Benchmark for Na2Ni(CN)4·3H2O (P-1)

Volume. Calculations give 11.93 Å³/atom with DFT-r2SCAN and 11.5 Å³/atom with r2SCAN+rVV10. Experiment gives 12.15 Å³/atom (100 K, diffraction) and 12.35 Å³/atom (295 K, diffraction).